* Sr2TiRuO6 (space group #87), +1% (001) biaxial strain: revPBE net magnetization 0.2 μB/atom
* ordered In0.5Ga0.5P (space group #8): PBEsol average electron effective mass 0.08 m0 [measured: In0.5Ga0.5P (alloy, F-43m): electron mass = 0.092 m_e (film, optically detected cyclotron resonance)]
* Lu2YAlO6 (space group I4/m), on the lattice of Lu2ScAlO6: revPBE average electron effective mass 1.01 m0
* cubic potassium tantalate: PBE cell volume per atom 13 Å³ per atom [measured: volume = 12.69 Å³/atom (298 K, diffraction)]